Formula; Symmetry; Case; Functional; Remark; Result; measured
BaSm2O3; P-3m1, no. 164; on the lattice of BaLa2O3; LDA; -; "density of states within about 0.2 eV of the Fermi level 3.626 states/eV per atom; spin polarisation near the Fermi level 95.71 %; largest spin moment on one atom 5.546 μB"; -
MnGa; Pm-3m, no. 221; -; GW (G0W0 from PBEsol); -; calculated band gap 0.00 eV; -
WPtNi; P4/nmm, no. 129; -; PBEsol+DMFT; -; calculated band gap 0.00 eV; -
TiSTe; P-3m1; -1.5% biaxial strain in the (0001) plane; rVV10; -; lowest optical phonon at the zone centre (negative if imaginary) 32.16 cm⁻¹; -
beta-Ga2Se3; Cc, no. 9; +0.8% biaxial strain in the (001) plane; r²SCAN; without LO-TO splitting; highest zone-center phonon 282 cm⁻¹; -
Pd3AgCu2; P4/mmm; -; PET-OMAD-S (machine-learned potential); -; formation energy -0.07 eV per atom; -
Au2HgGeTe4; I-42m, no. 121; -; PBEsol; -; lowest optical phonon at the zone centre (negative if imaginary) 18.55 cm⁻¹; -
BaZnO2; P3121, no. 152; -2.4% uniaxial strain along [0001]; r²SCAN+SOC; -; calculated smallest direct gap 2.962 eV; -
K2NaCuF6; Fm-3m; -; WC; -; largest spin moment on one atom 1.111 μB; -
Sr2Zn3Al4Si; P-4m2, no. 115; -; MACE-MPA-0 (machine-learned potential); without LO-TO splitting; highest zone-center phonon 287 cm⁻¹; -
orthorhombic RuB2; -; -0.5% biaxial strain in the (010) plane; r²SCAN; -; phonon-limited resistivity at 300 K 27.9 μΩ cm; unstrained RuB2 (orthorhombic layered, puckered boron honeycomb, Pmmn): resistivity = 22.5 μΩ cm (315 K, electrical transport)
Ti4Zn; I4/mmm, no. 139; +2.4% biaxial strain in the (100) plane; PBEsol; -; lowest optical phonon at the zone centre (negative if imaginary) 95.34 cm⁻¹; -